With DFT-LDA, we obtain for CTe2 (Pbcn) (under 1 GPa pressure) a calculated band gap of 0.51 eV.
With MN12-SX, we obtain for GaSb (Fm-3m) a calculated band gap of 0.00 eV. Measurements on GaSb (zincblende, F-43m) find a band gap of 0.81 eV (4 K).